With r2SCAN, we obtain for Mo₂Nb₂C₃ (#12) a mean atomic volume of 12.1 Å³ per atom.

Calculations on TaTi₃C₃Sb₂ (#11) with r2SCAN yield a mean atomic volume of 15.2 Å³ per atom.

Calculations on W₂ZrN₄ (#60) with r2SCAN yield a mean atomic volume of 11.4 Å³ per atom.

Calculations on AlMn₂N₃ (#164) with r2SCAN+rVV10 yield a mean atomic volume of 8.9 Å³ per atom.

With r2SCAN, we obtain for TlPd₃ (#221) a mean atomic volume of 16.6 Å³ per atom. Measurements on TlPd3 (I4/mmm) find a volume of 16.11 Å³/atom (diffraction).

Calculations on TeO₂ (#88) with PBEsol yield a mean atomic volume of 14.9 Å³ per atom. When TeO2 (P41212) is measured, the volume is 14.66 Å³/atom (diffraction).

With r2SCAN, we obtain for Pd15CuBeBi7 (P1) a mean atomic volume of 18.0 Å³ per atom.

Calculations on La4O4TeSe (P4/mmm) with r2SCAN yield a mean atomic volume of 21.6 Å³ per atom.

Calculations on Ta3Co2Ir9Zn4 (Cmmm) with r2SCAN yield a mean atomic volume of 14.2 Å³ per atom.

With HSE06+D3, we obtain for In₃P₃Se₄S₈ (#5) a mean atomic volume of 24.2 Å³ per atom.

With r2SCAN, we obtain for Hf₄C₃O (#65) a mean atomic volume of 12.3 Å³ per atom.

With r2SCAN+rVV10, we obtain for Rb3Mg3CH3Br8 (Ama2) a mean atomic volume of 24.6 Å³ per atom.

With r2SCAN, we obtain for Nb₃GeC₂ (#194) a mean atomic volume of 13.3 Å³ per atom.

With r2SCAN, we obtain for HfMgN₂ (#174) a mean atomic volume of 16.7 Å³ per atom.

With HSE06, we obtain for NbCsTeO₆ (#149) a mean atomic volume of 18.3 Å³ per atom.

With r2SCAN, we obtain for PbHgPtPd (#63) a mean atomic volume of 19.6 Å³ per atom.

Calculations on NbTa₅Cs₆BrF₃₅ (#1) with r2SCAN+rVV10 yield a mean atomic volume of 17.9 Å³ per atom.

Calculations on CdCuNaGeS₄ (#82) with HSE06+D3 yield a mean atomic volume of 21.4 Å³ per atom.

With r2SCAN+rVV10, we obtain for Zr₂O₃Te (#14) a mean atomic volume of 15.8 Å³ per atom.

Calculations on CsTiNb2W8Si22N44 (Pm) with r2SCAN yield a mean atomic volume of 13.4 Å³ per atom.

Calculations on Sc3Te4 (R-3m) with r2SCAN+rVV10 yield a mean atomic volume of 28.5 Å³ per atom.

Calculations on CoNi₄Te₈ (#164) with r2SCAN yield a mean atomic volume of 21.9 Å³ per atom.

Calculations on Ac₂O₃ (#206) with HSE06 yield a mean atomic volume of 20.4 Å³ per atom. Experimentally, Ac2O3 (P-3m1) has a volume of 18.16 Å³/atom (diffraction).

With r2SCAN, we obtain for V₂Ca₄O₉ (#14) a mean atomic volume of 13.7 Å³ per atom.